Fe2N (P-31m): theory against experiment

Volume. Measurements give 9.75 Å³/atom (diffraction). Calculations give 9.386 Å³/atom with SevenNet-0 (machine-learned potential), 8.975 Å³/atom with GGA-PBEsol, 9.386 Å³/atom with GGA-PBE and 9.263 Å³/atom with PET-OMat-S (machine-learned potential).

Lattice constant c. Measurements give 4.42 Å (diffraction). Calculations give 4.293 Å with GGA-PBEsol.

Lattice constant a. In the lab it is 4.787 Å (diffraction). Calculations give 4.661 Å with GGA-PBEsol.